DFT results

RbVBr3 (space group P63/mmc, No. 194) by PBEsol -> cell volume per atom 29.5 A^3/atom [experimental value: volume 29.85 Å³/atom (diffraction)]
NiPdZn10 (space group Imm2, No. 44), +2.25% uniaxial strain along [010] by r2SCAN -> cell volume per atom 13.6 A^3/atom
Au4Ga3Bi3 (space group P3m1, No. 156), +0.5% biaxial strain in the (0001) plane by PBEsol -> cell volume per atom 23.1 A^3/atom
MgCu2PbSe4 (space group I-4, No. 82) by PBEsol -> cell volume per atom 24.4 A^3/atom
HfSn2GeO8 (space group Cmmm, No. 65) by r2SCAN -> cell volume per atom 11.5 A^3/atom
CrMg3 (space group I4/mmm, No. 139) by PET-OMat-S (machine-learned potential) -> cell volume per atom 20.4 A^3/atom
InB4P4Sb (space group R3m, No. 160) by PBEsol -> cell volume per atom 15.3 A^3/atom
HgPbSe2 (space group P-4m2, No. 115) by PBEsol -> cell volume per atom 33.6 A^3/atom
Ti5MoFe6 (space group Immm) by SevenNet-l3i5 (machine-learned potential) -> cell volume per atom 13.0 A^3/atom
TaCo6Ti5 (space group Cmmm, No. 65), at 20 GPa by EAM (force field) (remark: doubtful: it relaxed to a cell whose proportions differ from the given one's by over 8%) -> cell volume per atom 12.6 A^3/atom
Li4HF3 (space group Pm-3m, No. 221), +1.5% uniaxial strain along [111] by PET-MAD-S 1.6+D3(BJ) (machine-learned potential) -> cell volume per atom 7.9 A^3/atom
UReB3 (space group P63/mmc, No. 194), +3.6% biaxial strain in the (0001) plane by r2SCAN -> cell volume per atom 12.0 A^3/atom [experimental value: unstrained UReB3 (P63/mmc): volume 11.40 Å³/atom (diffraction)]
Ba2Ag3Se2S2 (space group I4/mmm) by PBEsol -> cell volume per atom 24.1 A^3/atom
Mn3Co4Pt (space group P-4m2, No. 115) by SevenNet-0 (machine-learned potential) -> cell volume per atom 11.8 A^3/atom
Cd4SnSe5 (space group R-3m, No. 166) by PBEsol -> cell volume per atom 23.1 A^3/atom
C4H4S2 (space group P21, No. 4) by r2SCAN+rVV10 -> cell volume per atom 13.5 A^3/atom
C7H8N4Te (space group P21) by HSE06+D3(BJ) -> cell volume per atom 11.0 A^3/atom
V2AlB2 (space group Cmmm, No. 65) by PBEsol -> cell volume per atom 10.1 A^3/atom
Ti2PtPdGa2 (space group P-6m2, No. 187) by SevenNet-l3i5 (machine-learned potential) -> cell volume per atom 15.5 A^3/atom
C12H8AgN5O3 (space group C2, No. 5) by r2SCAN+D3(BJ) -> cell volume per atom 10.7 A^3/atom [experimental value: volume 11.46 Å³/atom (293 K, diffraction)]
Ga6SbN2As5 (space group Cm, No. 8) by r2SCAN -> cell volume per atom 19.9 A^3/atom
Sc4Pd2AgIn (space group R-3m, No. 166) by r2SCAN -> cell volume per atom 19.5 A^3/atom
TiNb5NiPt (space group Pmm2, No. 25), -1.5% biaxial strain in the (100) plane by HSE06 -> cell volume per atom 16.1 A^3/atom
TaNb2W4Ru (space group R-3m, No. 166) by GAM -> cell volume per atom 16.4 A^3/atom
ErTi2Ga4 (space group I4/mmm, No. 139), +1.5% biaxial strain in the (001) plane by PBEsol -> cell volume per atom 17.4 A^3/atom [experimental value: unstrained ErTi2Ga4 (I4/mmm): volume 17.57 Å³/atom (diffraction)]
Ti5Se4 (space group I4/m, No. 87), at 2.5 GPa by PBEsol -> cell volume per atom 17.1 A^3/atom
Ni3Te4 (space group R-3m), at 5 GPa by r2SCAN -> cell volume per atom 19.3 A^3/atom
Pb2SnSTe2 (space group I4/mmm), at 4.5 GPa by PBEsol -> cell volume per atom 28.2 A^3/atom
Sn3S5Te (space group P3m1, No. 156) by rev-vdW-DF2 -> cell volume per atom 24.4 A^3/atom
Cd3Zn3S2Se4 (space group Pm), +1.6% biaxial strain in the (001) plane by PET-MAD-S 1.6 (machine-learned potential) -> cell volume per atom 25.0 A^3/atom
TiCo2IrSi5 (space group P3m1, No. 156), -0.5% biaxial strain in the (0001) plane by SevenNet-0 (machine-learned potential) -> cell volume per atom 14.1 A^3/atom
Cu2CdGeTe4 (space group Ama2, No. 40) by r2SCAN -> cell volume per atom 28.8 A^3/atom